| Crystal | Symmetry | Case | Method | Remark | Result | observed |
|---|---|---|---|---|---|---|
| Pd2 Ti1 | I4/mmm | uniaxial strain ∥ [001]: -2% | LDA+SOC | - | electronic DOS in a window of about ±0.2 eV centered on the Fermi energy 0.721 states/eV per atom; average Fermi velocity 3.090 10⁵ m/s | - |
| Ba2 La1 O6 Ru1 | R-3 | uniaxial strain ∥ [0001]: +1% | mBJ | not the ground state | computed VBM–CBM gap 1.62 eV | - |
| C1 Ge7 | Pm | - | MACE-MPA-0 (machine-learned potential) | - | arithmetic mean of the Voigt and Reuss shear moduli 34.71 GPa; E_Hill 89.62 GPa; isotropic Poisson ratio (VRH) 0.291; Vickers hardness H_V from an empirical formula 5.241 GPa; longitudinal sound speed in the polycrystalline material 4.695 km s⁻¹; transverse sound velocity v_t of the polycrystalline aggregate 2.549 km s⁻¹ | - |
| In4Ga2P3As3 | P3m1 | at 2 GPa | r²SCAN | without LO-TO splitting | highest-frequency Γ mode without LO–TO splitting 376 cm-1 | - |
| HfCu4Zn | F-43m | - | LDA | - | E_form -0.19 eV atom⁻¹ | - |
| gamma′-Co4N | - | (001)-plane biaxial strain: +2.4%, cell clamped out of plane | rVV10 | - | electronic DOS in a window of about ±0.2 eV centered on the Fermi energy 1.413 states/eV per atom; degree of spin polarisation around E_F -81.64 %; highest spin magnetic moment among all atomic sites 1.951 μB; strain energy 17.10 meV/atom; mean in-plane stress (negative in compression) 10.39 GPa | Co4N (Pm-3m): ordered moment = 1.48 μB (film, for Co, 300 K, XMCD) |
| Cs1 F8 P2 Rb1 | C2 | - | SevenNet-l3i5+D3(BJ) (machine-learned potential) | - | K_0 16 GPa | - |
| Au1 Cl1 I1 Na1 | R3m | - | r²SCAN | - | static relative permittivity 4.5 | - |
| La1 Lu1 O7 Si2 | C2 | - | PBEsol | - | K_0 132 GPa | - |
| KTlO2 | P63/mmc | - | PBEsol | - | cell volume per atom 15.6 Å³ per atom | - |
| Cd1 N2 Si1 | I-42d | pressure: 5 GPa | PBEsol | - | cell volume per atom 11.5 Å³ per atom | - |
| Hf3VP4 | P3m1 | - | SevenNet-l3i5 (machine-learned potential) | - | E_form -1.14 eV atom⁻¹ | - |